First-principles data

[r²SCAN] UMo6S8 (R-3): formation enthalpy = -1.01 eV atom⁻¹
[r²SCAN] RbHf2W3N6 (P-6m2): formation enthalpy = -0.70 eV atom⁻¹
[r²SCAN] ZnBeF4 (P3121): formation enthalpy = -2.97 eV atom⁻¹
[r²SCAN+rVV10] ZnH(OH) (P21): formation enthalpy = -0.77 eV atom⁻¹
[optB86b-vdW] GaCl3 (P21/c): formation enthalpy = -1.26 eV atom⁻¹ [lab value: GaCl3 (phase not stated): formation enthalpy -524.7 kJ/mol (298 K)]
[r²SCAN] Pt3Si (C2/m): formation enthalpy = -0.53 eV atom⁻¹ [lab value: Pt3Si (phase not stated): formation enthalpy -210.9 kJ/mol]
[r²SCAN] NiMn3Mo2N6 (P-3m1): formation enthalpy = -0.48 eV atom⁻¹
[r²SCAN] Y2Pt2O7 (Fd-3m): formation enthalpy = -2.25 eV atom⁻¹
[r²SCAN] La15AuO24 (P-1): formation enthalpy = -3.45 eV atom⁻¹
[r²SCAN+U] Ba16AcCu7TaTe7O48 (P4/m): formation enthalpy = -2.23 eV atom⁻¹
[r²SCAN] CuTe (F-43m): formation enthalpy = -0.06 eV atom⁻¹ [lab value: CuTe (Pmmn): formation enthalpy -23.6 kJ/mol (powder, 298 K, emf)]
[r²SCAN] PrAl2Si2 (P-3m1): formation enthalpy = -0.43 eV atom⁻¹
[r²SCAN] MgNi2Ga (Fm-3m): formation enthalpy = -0.31 eV atom⁻¹
[r²SCAN] Hf2Zr2TiC3N2 (Cm): formation enthalpy = -1.41 eV atom⁻¹
[HSE06] BaGe3O7 (P21): formation enthalpy = -1.98 eV atom⁻¹
[r²SCAN] Ga12Al11ReN24 (R3): formation enthalpy = -0.98 eV atom⁻¹
[r²SCAN+rVV10] CsRbNa2ZrO4 (Ima2): formation enthalpy = -2.25 eV atom⁻¹
[r²SCAN] Ca3Sc2Sn3 (P63/mcm): formation enthalpy = -0.71 eV atom⁻¹
[r²SCAN] NaCa12Sn4SbTe18 (Cm): formation enthalpy = -1.39 eV atom⁻¹
[r²SCAN] beta-RbNdMo2O8: formation enthalpy = -2.62 eV atom⁻¹
[r²SCAN] La3SbN (Cmcm): formation enthalpy = -1.23 eV atom⁻¹
[r²SCAN+U] CaCuO2 (P4/mmm): formation enthalpy = -2.05 eV atom⁻¹
[r²SCAN] Pb2Zr11N10 (R-3m): formation enthalpy = -1.70 eV atom⁻¹
[r²SCAN+rVV10] Rb2Ge2Se5 (I-42m): formation enthalpy = -0.77 eV atom⁻¹